formula	space group	case	observed	method	remark	result
K2CaBr4	I4/mmm	-	-	TPSS	-	heat of formation -2.0 eV per atom
SnPt2S3Se3	P3m1	under biaxial strain of -2.4% in the (0001) plane, other dimensions fixed	-	rev-vdW-DF2	-	theoretical E_gap 0.5 eV
CrPt	P4/mmm	-3% [001] uniaxial strain	unstrained CrPt (CuAuI type, P4/mmm): ordered moment 2.24 μB (for Cr, 300 K, atomically ordered)	DFT-r2SCAN	-	near-Fermi-level density of states (DOS, window half-width ≈ 0.4 eV) 1.156 states/eV per atom; largest single-site spin moment (m_max) 3.140 Bohr magnetons; strain-induced change in total energy 9.016 meV/atom; uniaxial normal stress (compression negative) -5.970 GPa
MnV2B4	Immm	-	-	DFT-PBEsol	-	Hill-averaged shear modulus G_H 218.5 GPa; Young's modulus (Voigt–Reuss–Hill average) 522.5 GPa; Poisson's ratio ν_H in the Hill approximation 0.196; longitudinal wave velocity of the polycrystalline aggregate 9.979 km s⁻¹; polycrystalline shear wave velocity 6.138 km s⁻¹; θ_D from the mean sound velocity 1001 K
ScTiPbN	P-6m2	-	-	MACE-MPA-0 (machine-learned potential)	-	atomic volume 17 Å3/atom
Cu2Ag	I4/mmm	on the lattice of Pd2Ag	-	PET-OMat-S (machine-learned potential)	-	stiffness matrix element C44 19.57 GPa; Poisson's ratio ν_H in the Hill approximation 0.324; longitudinal wave velocity of the polycrystalline aggregate 2.960 km s⁻¹; polycrystalline shear wave velocity 1.510 km s⁻¹; θ_D from the mean sound velocity 199.6 K
MnNi7	Im-3m	-	-	DFT-HSE06	-	magnetic moment per atom 1.3 μ_B/atom
HgMg2S2Te	P3m1	-	-	DFT (LDA)	-	atomic volume 26 Å3/atom
Sc2S3	Fddd	+1.6% uniaxial strain along [001], other dimensions held	-	DFT-r2SCAN	-	directional harmonic mean hole mass ⟨1/m_h*⟩⁻¹ 0.541 mₑ; strain-induced change in total energy 2.158 meV/atom; uniaxial normal stress (compression negative) 1.989 GPa
BeNa2GeS4	I-4	at the lattice parameters of BeAg2GeS4	-	DFT-HSE06	-	theoretical E_gap 4.5 eV
Rh7Au	Fm-3m	-	-	DFT-PBEsol	-	frequency of the lowest Γ-point optical mode (negative values denote imaginary frequencies) 107.8 1/cm
Hg3Zn5S6Se2	P3m1	-	-	Stillinger-Weber (force field)	-	Hill-averaged shear modulus G_H 27.27 GPa; Young's modulus (Voigt–Reuss–Hill average) 73.44 GPa; stiffness matrix element C11 117.1 GPa; stiffness matrix element C12 60.69 GPa; stiffness matrix element C13 58.94 GPa; stiffness matrix element C33 126.6 GPa
BiSbTe3	-	sheet, +1% uniaxial strain along a shortest lattice vector	-	PBEsol+D3(BJ)	-	E_vac − E_VBM 5.1 eV
Cu2ZnSiS3Te	Cc	-	-	DFT-PBEsol	doubtful: the gap is so narrow that the bands may be crossed or inverted	theoretical E_gap 0.1 eV
In3GaAl2As6	Cm	(001)-plane biaxial strain: +2.4%	-	r²SCANh	-	theoretical lowest direct bandgap 1.009 eV; median energy of optical transitions 4.457 eV
Cr3Ni	Pm-3n	(001)-plane biaxial strain: -0.5%	-	DFT-r2SCAN	-	near-Fermi-level density of states (DOS, window half-width ≈ 0.2 eV) 1.382 states/eV per atom; strain-induced change in total energy 0.936 meV/atom; ⟨σ_∥⟩ (tension positive) -2.809 GPa
LiGaS2	P-4m2	-	LiGaS2 (Pna21): volume 19.90 Å³/atom (diffraction)	DFT-r2SCAN	-	atomic volume 20 Å3/atom
EuLiTeF	P4/nmm	-	-	DFT-HSE06	-	average electron effective mass 0.37 mₑ
Y3Ru2Zn4	C2/m	under biaxial strain of +3% in the (001) plane, other dimensions fixed	-	DFT-HSE06	-	near-Fermi-level density of states (DOS, window half-width ≈ 0.2 eV) 0.491 states/eV per atom; strain-induced change in total energy 19.27 meV/atom; ⟨σ_∥⟩ (tension positive) 4.832 GPa
Ca2Cu2PAs	P-6m2	-	-	PET-MAD-S 1.6 (machine-learned potential)	-	B_0 69 GPa
rhombohedral KNbO3	-	(10-10)-plane biaxial strain: -2%	-	DFT (LDA)	-	theoretical E_gap 1.7 eV
ZnAu5P	P4/mmm	-	-	DFT-PBEsol	-	frequency of the lowest Γ-point optical mode (negative values denote imaginary frequencies) 44.68 1/cm
Nb2ZnAl3	R-3m	-	-	MACE-MPA-0 (machine-learned potential)	-	B_0 156 GPa
MnFe2MgN	P4/mmm	-	-	DFT-PBEsol	without LO-TO splitting	ω_max(Γ) 591 1/cm